{"formula": "Ba2Cu2S5Th", "sg": "No. 12", "case": "manganese substituting for copper, 1 of 6 replaced", "xc": "PBE0", "calculated widest gap near the Fermi level [eV]": 1.295, "calculated gap between filled and empty levels [eV]": 0.989, "net spin moment of the cell [μB]": 4, "largest spin moment on one atom [μB]": 4.195, "expt.": "undoped Ba2Cu2S5Th (C2/m): band gap = 1.86 eV (single crystal, single-crystal optical measurement)"}
{"formula": "wurtzite-stannite Cu2GeS4Zn", "sg": "No. 31", "xc": "DD-RSH-CAM", "calculated widest gap near the Fermi level [eV]": 2.371, "calculated gap between filled and empty levels [eV]": 2.371, "expt.": "band gap = 2.25 eV (wurtz-stannite, direct)"}
{"formula": "Cd2S6TeZn5", "sg": "No. 160", "xc": "HSE06", "calculated widest gap near the Fermi level [eV]": 1.034, "calculated gap between filled and empty levels [eV]": 1.034}
{"formula": "SrAcO2I", "sg": "I4mm", "case": "Te substituting for I, 1 in 5", "xc": "HSE06", "calculated widest gap near the Fermi level [eV]": 2.917, "calculated gap between filled and empty levels [eV]": 0.960, "net spin moment of the cell [μB]": 1, "largest spin moment on one atom [μB]": 0.539}
{"formula": "InO4V", "sg": "No. 63", "case": "sodium substituting for indium, 1 of 6 replaced", "xc": "HSE06", "calculated widest gap near the Fermi level [eV]": 2.426, "calculated gap between filled and empty levels [eV]": 2.073, "net spin moment of the cell [μB]": 2, "largest spin moment on one atom [μB]": 0.520}
{"formula": "HfMgO12Sc6", "sg": "No. 5", "xc": "r²SCAN+D3(BJ)-ATM", "calculated widest gap near the Fermi level [eV]": 4.445, "calculated gap between filled and empty levels [eV]": 4.445}
{"formula": "Al3B2N5", "sg": "No. 160", "case": "neutral nitrogen vacancy (site 2 of 5), 40 atoms/cell", "xc": "r²SCAN+rVV10", "calculated widest gap near the Fermi level [eV]": 1.241, "calculated gap between filled and empty levels [eV]": 0.000}
{"formula": "Cd4Mg3O8Zn", "sg": "No. 25", "xc": "LDA", "calculated widest gap near the Fermi level [eV]": 0.511, "calculated gap between filled and empty levels [eV]": 0.511}
{"formula": "GeSi4", "sg": "No. 119", "case": "arsenic substituting for silicon (site 4 of 5), 6.25% As doping", "xc": "r²SCAN+SOC", "calculated widest gap near the Fermi level [eV]": 0.485, "calculated gap between filled and empty levels [eV]": 0.000, "expt.": "Si0.8Ge0.2 (alloy, amorphous): optical gap = 1.62 eV (film, hydrogenated (a-Si1-xGex:H), glow discharge)"}
{"formula": "At3La", "case": "freestanding sheet", "xc": "HSE06", "calculated widest gap near the Fermi level [eV]": 2.691, "calculated gap between filled and empty levels [eV]": 2.691}
{"formula": "Cd5S7Zn2", "sg": "No. 1", "case": "mercury substituting for cadmium (site 5 of 5), 1 of 10 replaced", "xc": "HISS", "calculated widest gap near the Fermi level [eV]": 2.637, "calculated gap between filled and empty levels [eV]": 2.637}
{"formula": "Cu2GeSe4Sr", "sg": "No. 40", "xc": "HSE06", "calculated widest gap near the Fermi level [eV]": 1.814, "calculated gap between filled and empty levels [eV]": 1.814}
{"formula": "CsAgTeS3", "sg": "P21/c", "case": "Sb substituting for S (site 3 of 3), 1 in 12", "xc": "HSE06", "remark": "doubtful: a hybrid seldom loses a moment, so this one has probably kept a false state from its start", "calculated widest gap near the Fermi level [eV]": 1.649, "calculated gap between filled and empty levels [eV]": 0.000, "net spin moment of the cell [μB]": 0.000, "largest spin moment on one atom [μB]": 0.001, "expt.": "undoped CsAgTeS3 (β-KAgTeS3 type): band gap = 2.4 eV"}
{"formula": "2H-CuAlO2", "sg": "P63/mmc", "case": "Na substituting for Cu, 12.5% Na", "xc": "PBEsol", "calculated widest gap near the Fermi level [eV]": 1.742, "calculated gap between filled and empty levels [eV]": 1.742}
{"formula": "Ba2O3Zn", "sg": "No. 15", "case": "germanium substituting for zinc, 1 of 4 replaced", "xc": "PBEsol", "calculated widest gap near the Fermi level [eV]": 2.073, "calculated gap between filled and empty levels [eV]": 2.073}
{"formula": "Ca6Ge2O", "sg": "No. 14", "case": "fluorine substituting for oxygen, 1 of 4 replaced", "xc": "LDA", "calculated widest gap near the Fermi level [eV]": 0.274, "calculated gap between filled and empty levels [eV]": 0.000}
{"formula": "Al8As7Sb", "sg": "Cm", "xc": "r²SCAN+rVV10", "calculated widest gap near the Fermi level [eV]": 1.355, "calculated gap between filled and empty levels [eV]": 1.355}
{"formula": "AsGa7P6", "sg": "No. 160", "xc": "HSE12", "calculated widest gap near the Fermi level [eV]": 2.250, "calculated gap between filled and empty levels [eV]": 2.250}
{"formula": "LiH3N3C3O3Cl", "sg": "R3m", "xc": "HSE06", "calculated widest gap near the Fermi level [eV]": 6.412, "calculated gap between filled and empty levels [eV]": 6.412}
{"formula": "AlGa6N7", "sg": "No. 8", "case": "neutral native nitrogen interstitial, 28 atoms/cell", "xc": "LDA", "remark": "doubtful", "calculated widest gap near the Fermi level [eV]": 0.422}
{"formula": "Sr2AlNbO6", "sg": "Fm-3m", "case": "Ir substituting for Al, 1 in 4", "xc": "TM", "calculated widest gap near the Fermi level [eV]": 2.040, "calculated gap between filled and empty levels [eV]": 2.040}
{"formula": "Li2SnGeS4", "sg": "Cm", "case": "neutral Ge vacancy, 32-atom cell", "xc": "HSE06", "calculated widest gap near the Fermi level [eV]": 1.386, "calculated gap between filled and empty levels [eV]": 1.386}
{"formula": "BiSBr", "sg": "P21/m", "case": "neutral Bi vacancy, 24-atom cell", "xc": "HSE06+D3(BJ)", "remark": "doubtful", "calculated widest gap near the Fermi level [eV]": 0.887, "expt.": "undoped BiSBr (Pnma): optical gap = 1.96 eV (optical absorption)"}
{"formula": "BaNiO3", "sg": "No. 186", "case": "copper substituting for nickel, 1 of 6 replaced", "xc": "HSE06", "remark": "doubtful", "calculated widest gap near the Fermi level [eV]": 1.081}
{"formula": "Ga7P6Sb", "sg": "No. 160", "case": "neutral gallium vacancy (site 6 of 7), 42 atoms/cell", "xc": "HSE06", "calculated widest gap near the Fermi level [eV]": 0.631, "calculated gap between filled and empty levels [eV]": 0.000}
{"formula": "Mg2SeTe", "sg": "Cm", "case": "As substituting for Se (site 2 of 2), 1 in 12", "xc": "HSE06", "calculated widest gap near the Fermi level [eV]": 1.720, "calculated gap between filled and empty levels [eV]": 1.073, "net spin moment of the cell [μB]": 1, "largest spin moment on one atom [μB]": 0.445}
{"formula": "H6HfK2", "sg": "No. 189", "case": "rubidium substituting for potassium, 1 of 12 replaced", "xc": "HSE06", "calculated widest gap near the Fermi level [eV]": 4.844, "calculated gap between filled and empty levels [eV]": 4.844}
{"formula": "Ba2F2GeTe2", "sg": "No. 115", "case": "sulfur substituting for tellurium, 1 of 8 replaced", "xc": "HSE06", "calculated widest gap near the Fermi level [eV]": 0.871, "calculated gap between filled and empty levels [eV]": 0.871}
{"formula": "InN7Sc6", "sg": "No. 139", "xc": "HSE06", "calculated widest gap near the Fermi level [eV]": 1.115, "calculated gap between filled and empty levels [eV]": 1.115}
{"formula": "FeO3Rb3", "sg": "No. 12", "case": "indium substituting for iron, 1 of 4 replaced", "xc": "HSE06", "calculated widest gap near the Fermi level [eV]": 3.056, "calculated gap between filled and empty levels [eV]": 3.056, "net spin moment of the cell [μB]": 5, "largest spin moment on one atom [μB]": 3.868}
{"formula": "Bi2GeTe4", "sg": "No. 166", "case": "beryllium substituting for bismuth, 1 of 8 replaced", "xc": "r²SCAN+rVV10", "calculated widest gap near the Fermi level [eV]": 0.861, "calculated gap between filled and empty levels [eV]": 0.000, "expt.": "undoped Bi2GeTe4 (R-3m): band gap = 0.2 eV (0 K)"}
{"formula": "La2O6PdZn", "sg": "No. 148", "case": "neutral lanthanum vacancy, 30 atoms/cell", "xc": "HSE06", "calculated widest gap near the Fermi level [eV]": 1.522, "calculated gap between filled and empty levels [eV]": 1.522, "net spin moment of the cell [μB]": 3, "largest spin moment on one atom [μB]": 0.727}